DFT results

* TiRuP (P$\bar{6}$2m, no. 189): r²SCAN lattice parameter a 6.221 Å, lattice constant c 3.667 Å, density 7.294 g/cc, mean NN distance 2.450 Å, minimum distance between any two atoms 2.371 Å [measured: a = 6.325 Å (powder X-ray diffraction)]
* pyrochlore Lu2Ti2O7 (Fd-3m), Ga substituting for Ti, 1 in 8: GGA-PBEsol (remark: doubtful: the moment doesn't fit the electron count, so bands are partly filled on this k-mesh) theoretical largest E$_g$ near the Fermi energy 2.568 eV, theoretical energy of the lowest unoccupied state relative to the highest occupied state 0.000 eV
* V$_2$GaC MAX phase: DFT-LDA D(E) averaged from about 0.4 eV below to about 0.4 eV above E$_F$ 0.584 states/eV per atom
* nickel(IV) oxide (P6$_3$mc, no. 186), two-dimensional crystal, 4 layers thick: rVV10 electron band mass 0.82 m_0
* IrCo$_5$Ni (I4mm, no. 107): r²SCAN-L (remark: doubtful: it includes the strain energy of another functional's geometry) formation energy 0.07 eV atom⁻¹
* Ta2NbWC3 (R3m), (11-20) surface, 6.2 Å film: vdW-DF-cx D(E) averaged from about 0.2 eV below to about 0.2 eV above E$_F$ 0.600 states/eV per atom
* (11$\bar{2}$0)-oriented BeZn$_4$S$_3$Te$_2$ surface (R3m, no. 160), film 7.9 angstroms in thickness: PET-OMat-S (machine-learned potential) γ$_{surf}$ 0.07 J m-2
* Rb$_4$KF$_5$ (I4/m, no. 87): GGA-PBEsol Voigt–Reuss–Hill shear modulus 15.03 GPa, VRH Young's modulus 38.55 GPa, elastic stiffness c11 56.59 GPa, elastic stiffness c12 18.41 GPa, elastic stiffness c13 13.73 GPa
* TiNbCo$_2$Al$_{10}$ (I4/mmm, no. 139): PET-OMat-S (machine-learned potential) compression modulus 112 GPa
* MgCd$_2$Zn$_3$S$_6$ (P3m1, no. 156), neutral Mg on the Zn site (site 2 of 3), 48-atom supercell: r²SCAN mean outward relaxation of the nearest neighbours around the defect 0.072 Å, greatest distance moved by any host atom 0.077 Å
* AgP$_2$VS$_6$, Sb atom occupying a P lattice site in a sheet, 1 out of 4: HSE (remark: not the ground state) theoretical largest E$_g$ near the Fermi energy 1.753 eV, theoretical energy of the lowest unoccupied state relative to the highest occupied state 1.753 eV, net spin magnetization integrated over the cell 4 μB, max. atomic spin moment m$_s$ 1.861 μB
* La$_2$Cu$_4$As$_3$ (I$\bar{4}$m2, no. 119): r²SCAN+SOC D(E) averaged from about 0.4 eV below to about 0.4 eV above E$_F$ 0.450 states/eV per atom
* (010)-oriented CaMg$_5$Se$_6$ surface (C2/m, no. 12), film 5.9 angstroms in thickness: HSE IP 5.04 eV
* SrCa$_3$Zr$_4$O$_{12}$ (P$\bar{4}$2m, no. 111): TM volume per atom 13.4 Å^3/atom
* Y$_2$O$_2$BrI (P4mm, no. 99), two-dimensional crystal, 2 layers thick: HSE06+D3 mean NN distance 2.571 Å, vertical height h between the lowest and highest atoms 14.85 Å, average spacing between neighboring layers 9.061 Å
* Ga$_2$S$_2$Te (I4$_1$md, no. 109), Pd atom occupying a Ga lattice site, 1 out of 12: r²SCAN energy of substitution 2.75 eV